B1-MoN (Fm-3m); optB88-vdW; heat of formation -0.26 eV/atom [experiment: MoN (phase not stated): formation enthalpy -17 kcal/mol]
ordered In$_{0.5}$GaAl$_{0.5}$O$_{3}$ (Cm, No. 8); MACE-MPA-0+D3(BJ) (machine-learned potential); heat of formation -2.17 eV/atom
Hf$_{2}$ZrBa$_{3}$O$_{9}$ (P4/mmm, No. 123); r2SCAN; heat of formation -3.72 eV/atom
vacancy-ordered double perovskite cesium hexachlorotungstate(IV); SevenNet-l3i5 (machine-learned potential); heat of formation -1.47 eV/atom [experiment: formation enthalpy -1446 kJ/mol, or -1.665 eV/atom (298 K, combustion calorimetry)]
MoTiBa$_{2}$O$_{6}$ (P4/mmm, No. 123); PBE; heat of formation -2.74 eV/atom
Hg$_{7}$S$_{5}$Se$_{2}$ (I$\bar{4}$m2, No. 119); PET-MAD-S 1.6+D3(BJ) (machine-learned potential); heat of formation -0.26 eV/atom
NbTiO4 (Cmmm); MACE-MPA-0 (machine-learned potential); heat of formation -2.89 eV/atom
FeB-type YPt (Pnma); PBE (remark: doubtful: it includes the strain energy of another functional's geometry); heat of formation -1.23 eV/atom [experiment: formation enthalpy -208 kJ/mol (powder, direct synthesis calorimetry at 1473 K)]
SbTiO$_{3}$ (P4mm, No. 99); r2SCAN (remark: not the ground state; doubtful: it includes the strain energy of another functional's geometry); heat of formation -2.16 eV/atom
trigonal GST-147; r2SCAN (remark: doubtful: it includes the strain energy of another functional's geometry); heat of formation -0.11 eV/atom [experiment: formation enthalpy -135.32 kJ/mol (layered tetradymite-like, 298 K, silver-saturated, extrapolated from 455-505 K, EMF of galvanic cells)]
MoHfK$_{2}$O$_{6}$ (P4/mmm, No. 123); revTPSS (remark: doubtful: it includes the strain energy of another functional's geometry); heat of formation -2.35 eV/atom
MgLu4Pd2Zn (R-3m); PBE; heat of formation -0.55 eV/atom
BaAl2HfO6 (P4/mmm); LDA (remark: doubtful: it includes the strain energy of another functional's geometry); heat of formation -3.35 eV/atom
ZrSi$_{2}$C$_{2}$Sn (Imm2, No. 44); MACE-MPA-0 (machine-learned potential); heat of formation 0.10 eV/atom
ReAuAgCl$_{6}$ (R3, No. 146); rev-vdW-DF2; heat of formation -0.52 eV/atom
niobium pentoxide (Cmmm, No. 65); PBEsol; heat of formation -2.75 eV/atom [experiment: Nb2O5 (phase not stated): formation enthalpy -463.2 kcal/mol (298 K)]
Mg$_{2}$AsI (R3m, No. 160); PET-MAD-S 1.6 (machine-learned potential); heat of formation -0.82 eV/atom
vanadyl phosphate (C2/c, No. 15); PBE (remark: doubtful: it includes the strain energy of another functional's geometry); heat of formation -2.08 eV/atom [experiment: VPO5 (phase not stated): formation enthalpy -1658.5 kJ/mol (298 K)]
cubic CoZrF6 (Fm-3m); r²SCAN+rVV10; heat of formation -3.28 eV/atom
ordered Mg$_{0.5}$Zn$_{0.5}$O (P3m1, No. 156); LDA; heat of formation -2.36 eV/atom
CuPbOS (Pmmm, No. 47); SevenNet-0 (machine-learned potential); heat of formation -0.32 eV/atom
ordered HgSe$_{0.25}$Te$_{0.75}$ (P3m1, No. 156); PBEsol; heat of formation -0.14 eV/atom
InPN2 (Pmmn); PET-OMat-S (machine-learned potential) (remark: doubtful: it includes the strain energy of another functional's geometry); heat of formation 0.28 eV/atom
AuHg (P63/mmc); PBE+D3(BJ); heat of formation 0.04 eV/atom